First-principles data

Fe₂Ga₂S₅ in P-3m1, [11-20] axis strained uniaxially by -1.2% / r²SCAN+rVV10 (remark: not the ground state) / lattice constant a: 3.623 Å / lattice constant c: 15.09 Å / density: 4.016 g/cm³ / mean distance to the nearest neighbour: 2.317 Å / shortest distance from Ga to its first shell of neighbours: 2.198 Å / longest distance from Ga to its first shell of neighbours: 2.331 Å
Ag₃AsSe₄ in P-43m, under biaxial strain of -2.4% in the (111) plane / r2SCAN / lattice constant a: 5.901 Å / density: 5.783 g/cm³ / mean distance to the nearest neighbour: 2.469 Å / shortest distance from As to its first shell of neighbours: 2.384 Å / longest distance from As to its first shell of neighbours: 2.391 Å / strain normal to the (111) plane: 2.833 %
MgS₃Zn₂ in Pmn2₁ / r2SCAN / lattice constant a: 3.869 Å / lattice constant b: 11.67 Å / lattice constant c: 5.465 Å / density: 3.382 g/cm³ / mean distance to the nearest neighbour: 2.351 Å
PbSSeSn in Pmm2, under biaxial strain of +1% in the (100) plane / r2SCAN / lattice constant a: 4.183 Å / lattice constant b: 6.081 Å / lattice constant c: 8.735 Å / density: 6.531 g/cm³ / mean distance to the nearest neighbour: 2.870 Å / shortest distance from Sn to its first shell of neighbours: 2.717 Å
CH₄ in C2/c, under an applied pressure of 8 GPa / r²SCAN+rVV10 / lattice constant a: 6.289 Å / lattice constant b: 3.305 Å / lattice constant c: 6.197 Å / density: 0.953 g/cm³ / mean distance to the nearest neighbour: 1.081 Å
Br₄C₆O₆Ru₂ in C2/m, under an applied pressure of 2 GPa / r²SCAN+D3(BJ) / lattice constant a: 10.15 Å / lattice constant b: 7.149 Å / lattice constant c: 8.978 Å / density: 3.679 g/cm³ / mean distance to the nearest neighbour: 1.534 Å / shortest distance from Ru to its first shell of neighbours: 1.872 Å
Cu2In2Se3S in C2, at 4 GPa / r2SCAN / lattice constant a: 12.64 Å / lattice constant b: 5.622 Å / lattice constant c: 5.630 Å / mean distance to the nearest neighbour: 2.349 Å / mean distance from the In site to its 4 nearest neighbours: 2.549 Å
CoMg₂Zn₃ in R-3m / r2SCAN / lattice constant a: 5.022 Å / lattice constant c: 12.22 Å / density: 5.667 g/cm³ / mean distance to the nearest neighbour: 2.624 Å / mean distance from Zn to its 6 nearest neighbours: 2.507 Å
Ba₃NiO₄ in R-3c, [11-20] axis strained uniaxially by -2.4% / r2SCAN / lattice constant a: 7.832 Å / lattice constant c: 16.81 Å / density: 6.069 g/cm³ / mean distance to the nearest neighbour: 2.243 Å / shortest distance from Ni to its first shell of neighbours: 1.803 Å / longest distance from Ni to its first shell of neighbours: 1.816 Å
LiC₂HO₂ in P-1 / r2SCAN / lattice constant a: 3.328 Å / lattice constant b: 4.930 Å / lattice constant c: 7.446 Å / density: 1.819 g/cm³ / mean distance to the nearest neighbour: 1.315 Å / shortest distance from Li to its first shell of neighbours: 1.933 Å [experiment: a = 3.339, b = 4.93, c = 7.474 Å (120 K, X-ray diffraction, on the paper's own axes)]
AgCuSe₄SiZn in I-4 / HSE06 / lattice constant a: 5.602 Å / lattice constant c: 11.70 Å / density: 5.255 g/cm³ / mean distance to the nearest neighbour: 2.383 Å
Al₂Co₂Ti in I4/mmm / r2SCAN / lattice constant a: 2.836 Å / lattice constant c: 16.61 Å / density: 5.463 g/cm³ / mean distance to the nearest neighbour: 2.525 Å / mean distance from Ti to its 12 nearest neighbours: 2.831 Å
SSeSn₂ in I4₁/amd, under an applied pressure of 2 GPa / r2SCAN / lattice constant a: 5.860 Å / lattice constant c: 11.70 Å / density: 5.764 g/cm³ / mean distance to the nearest neighbour: 2.872 Å / mean distance from the Sn site to its 6 nearest neighbours: 2.928 Å
Pt₂S₂Se₄Ti in P3m1 / r²SCAN+D3(BJ) / lattice constant a: 3.619 Å / lattice constant c: 16.42 Å / density: 7.292 g/cm³ / mean distance to the nearest neighbour: 2.473 Å / shortest distance from Ti to its first shell of neighbours: 2.447 Å / longest distance from Ti to its first shell of neighbours: 2.590 Å
MgScNO in P4/mmm, at 5 GPa / r2SCAN / lattice constant a: 3.089 Å / lattice constant c: 4.335 Å / density: 3.985 g/cm³ / mean distance to the nearest neighbour: 2.167 Å / shortest distance from Mg to its first shell of neighbours: 2.167 Å / longest distance from Mg to its first shell of neighbours: 2.184 Å
TiMo3S4Te4 in P3m1, +0.5% uniaxial strain along [11-20] / r²SCAN+D3(BJ) / lattice constant a: 3.381 Å / lattice constant c: 26.34 Å / density: 6.183 g/cm³ / mean distance to the nearest neighbour: 2.544 Å / shortest distance from S to its first shell of neighbours: 2.374 Å / longest distance from S to its first shell of neighbours: 2.462 Å